First-principles data

Compound  Space group  Theory  Remark  Formation energy [eV/atom]  measured
copper zinc gallium telluride (Cu2ZnGaTe4)  Ama2  MACE-MPA-0 (machine-learned potential)  -  -0.28  -
niobium molybdenum nitride (NbMoN2)  P-6m2  optB88-vdW  -  -0.92  -
Mg5ZnS2Te4  Cm  PET-OMat-S (machine-learned potential)  -  -0.95  -
Ti2Nb2C3  R-3m  r²SCAN  -  -0.83  -
intermetallic Nb2Co4Pt3  P-3m1  HSE06  doubtful: it includes the strain energy of another functional's geometry  -0.44  -
ordered HgS0.75Te0.125Se0.125  Pm  PBEsol  doubtful: two programs disagree under PBEsol  -0.16  -
titanium vanadium chromium nitride (Ti3VCr2N2)  P-3m1  PET-OMat-S (machine-learned potential)  -  -0.70  -
intermetallic OsNi6Cu  P4/mmm  vdW-DF-cx  doubtful: it includes the strain energy of another functional's geometry  0.06  -
ZnCdHg4Se2Te4  C2  LDA  doubtful: it includes the strain energy of another functional's geometry  -0.14  -
manganese cobalt silicide (Mn2Co3Si)  P63/mmc  WC  doubtful: it includes the strain energy of another functional's geometry  -0.13  -
ordered In0.25Ga0.375Al0.375As  P3m1  HSE06  -  -0.48  -
lanthanum lutetium bismuth antimonide (La3LuBiSb3)  Amm2  r²SCAN  -  -1.38  -
CdHfSi2O7  C2  HSE06  doubtful: it includes the strain energy of another functional's geometry  -2.88  -
TlAlW2O8  P-3m1  HSE06  -  -2.21  -
intermetallic PrAg2Ga2  I4/mmm  PET-OMat-S (machine-learned potential)  -  -0.40  -
V2AlC MAX phase  P63/mmc  PBEsol  -  -0.55  formation enthalpy = -188.3 kJ/mol, or -0.4879 eV/atom (298 K, from measured equilibrium temperature)
intermetallic LaPtSn  F-43m  HSE06  -  -1.05  -
ordered Hg0.5Zn0.5Se0.5Te0.5  P-4m2  PET-OMat-S (machine-learned potential)  -  -0.36  -
Sr2TeSe2  I4/mmm  LDA  -  -1.65  -
intermetallic NbWAl2Rh2  Imm2  SevenNet-l3i5 (machine-learned potential)  -  -0.51  -
BaPbTa2S6  P4/mmm  r²SCAN  -  -1.21  -
Ti2TaSi3  Cmmm  RPA@r2SCAN  -  -0.37  -
ordered Mg0.5Cd0.5Se  P4/mmm  SevenNet-0 (machine-learned potential)  -  -0.83  -
intermetallic WPd6Ga  P4/mmm  HSE06  doubtful: it includes the strain energy of another functional's geometry  -0.34  -